Computed values

Within r²SCAN, UCrB4 [Pbam] is found to have a maximum local magnetic moment of 1.37 μB, a volume magnetization μ0M of 0.00 T, a magnitude of the spin polarisation of the Fermi-level density of states of 0.0 % and a lowest energy among non-FM spin configurations, referenced to FM of -40 meV per magnetic atom.

Within r2SCAN+rVV10, orthorhombic Rb2AgPS4 [Fddd, No. 70] is found to have a net magnetization of 0.00 μB per atom.

Ni11Fe4S16 [P3m1] was studied in r²SCAN, where its enthalpy of formation equals -0.47 eV per atom.

KIrS2 [R-3m] was studied in DD-r2SCANH with spin-orbit coupling, where its DD-r²SCANH direct–fundamental gap difference Eg,dir − Eg equals 0.15 eV.

Within PBE, monoclinic Ho2Al7 [C2/m, No. 12] is found to have a V/N of 19.4 Å³ per atom.

orthorhombic BaSrSn [Pnma, No. 62] was studied in r²SCAN, where its V/N equals 41.5 Å³ per atom.

K2Na3V5O10 [R-3m] was studied in r²SCAN, where its enthalpy of formation equals -2.34 eV per atom.

Within r2SCAN+rVV10, triclinic BaFe2(CN)4 [P1, No. 1] is found to have an enthalpy of formation of -0.03 eV per atom.

rhombohedral HgCd3 [R-3m, No. 166] was studied in r²SCAN, where its net magnetization equals 0.00 μB per atom.

Within HSE06, triclinic NbKrIBr4 [P-1, No. 2] is found to have a computed smallest direct gap of 2.21 eV.

Within PBE, Cr2Pt5Al [Cmmm] is found to have a V/N of 14.9 Å³ per atom.

Pt4Sn3Bi2 [P63/mmc] was studied in r²SCAN, where its V/N equals 23.6 Å³ per atom.

M'-lutetium tantalate was studied in r2SCAN+U, where its computed band-gap energy equals 4.63 eV.

Experiment gives CdGeO3 (C2/c) a volume of 13.41 Å³/atom (diffraction). ilmenite-type cadmium metagermanate was studied in r2SCANh, where its V/N equals 11.2 Å³ per atom.

rhombohedral Na3NbSe4 [R3c, No. 161] was studied in PBE, where its V/N equals 26.8 Å³ per atom.

CoSnWO6 [P42nm] was studied in r2SCAN+U, where its maximum local magnetic moment equals 2.61 μB, its volume magnetization μ0M equals 0.00 T and its lowest energy among non-FM spin configurations, referenced to FM equals -2 meV per magnetic atom.